| Formula | Symmetry | System | Method | Remark | Bulk modulus B_0 [GPa] | measured |
|---|---|---|---|---|---|---|
| NaVOH3 | P-1 | - | PET-OMat-S (machine-learned potential) | not the ground state | 42 | - |
| cubic Fe | #225 | - | DFT-PBEsol | doubtful | 320 | Fe (bcc, Im-3m): bulk modulus = 168.3 GPa |
| trigonal PdPtSbAs | #156 | - | PET-MAD-S 1.6 (machine-learned potential) | - | 110 | - |
| Nb2RuIrO8 | Cmmm | - | SevenNet-0 (machine-learned potential) | - | 210 | - |
| ZrC | Fm-3m | on the lattice of ZrN | SevenNet-0 (machine-learned potential) | - | 326 | ZrC (Fm-3m): bulk modulus = 226 GPa (initial value from lattice parameter compression, shock-based marker pressure scale, high-pressure X-ray diffraction) |
| trigonal Ta₃W₃C₂N | #143 | - | SevenNet-l3i5 (machine-learned potential) | - | 246 | - |
| orthorhombic Sn₃Si₅Ge₈ | #25 | - | PET-MAD-S 1.6 (machine-learned potential) | - | 66 | - |
| cubic Be₅Pd | #216 | - | CHGNet 0.3.0 (machine-learned potential) | - | 114 | - |
| monoclinic NiCuAl₂ | #10 | - | PET-OMat-S (machine-learned potential) | - | 131 | - |
| wurtzite SiC | - | - | MEAM (force field) | - | 229 | SiC (β (3C), F-43m): bulk modulus = 211 GPa (298 K, from elastic constants) |
| wurtzite AlSb | #186 | in the GaSb lattice | DFT-PBEsol | - | 58 | unstrained AlSb (zincblende, F-43m): bulk modulus = 58.2 GPa |
| cubic Sn₅C₃ | #215 | - | DFT-r2SCAN | - | 90 | - |
| hexagonal TaWCo₆ | #187 | - | PET-OMat-S (machine-learned potential) | - | 243 | - |
| tetragonal ZrTa₂N₃ | #139 | - | DFT-PBE | - | 299 | - |
| Sn3N4 | I-43d | - | DFT-r2SCAN | - | 92 | Sn3N4 (γ, spinel, Fd-3m): bulk modulus = 149 GPa (equation of state) |
| tetragonal HfZrN₂ | #123 | - | DFT-PBEsol | - | 281 | - |
| rhombohedral InGa₂Al₂Sb₅ | #160 | - | PET-OMat-S (machine-learned potential) | - | 43 | - |
| monoclinic InAl₂As₃ | #8 | - | MACE-MPA-0 (machine-learned potential) | - | 68 | - |
| trigonal BeZnS₂ | #156 | - | optB88-vdW | - | 75 | - |
| Tl2As2HfS6 | P-3 | - | DFT-PBE | - | 27 | - |
| hexagonal BaSb₂ | #191 | - | PBE+D3 | - | 33 | - |
| hcp Co | - | - | MEAM (force field) | - | 195 | bulk modulus = 190.3 GPa (hcp, 298 K, self-consistent average of single-crystal elastic constants) |
| fcc Cu | - | - | DFT-PBE | - | 145 | bulk modulus = 137.8 GPa |
| Fe5Co2Ni3 | P2/m | - | MEAM (force field) | - | 202 | - |
| orthorhombic RuCoPtNi | #47 | - | PET-OMat-S (machine-learned potential) | not the ground state | 209 | - |
| Rh2O3(II)-type In₂O₃ | - | - | r2SCAN+rVV10 | - | 188 | In2O3 (Ia-3): bulk modulus = 184 GPa (powder, synchrotron XRD in diamond anvil cell at room temperature) |
| tetragonal Pt₂AlCu₉ | #123 | - | MACE-MPA-0 (machine-learned potential) | - | 145 | - |
| orthorhombic Fe₂CoPt₂Cu₃ | #25 | - | PET-OMat-S (machine-learned potential) | - | 171 | - |
| TaVC2 | P4/mmm | on the lattice of TaNbC2 | DFT-PBE | - | 212 | - |
| monoclinic HfWZr₂Si₄ | #6 | - | PET-OMat-S (machine-learned potential) | - | 159 | - |
| trigonal CdHgSSe | #156 | - | DFT-PBE | - | 47 | - |
| trigonal VSnS₄ | #156 | - | MACE-MPA-0+D3(BJ) (machine-learned potential) | - | 45 | - |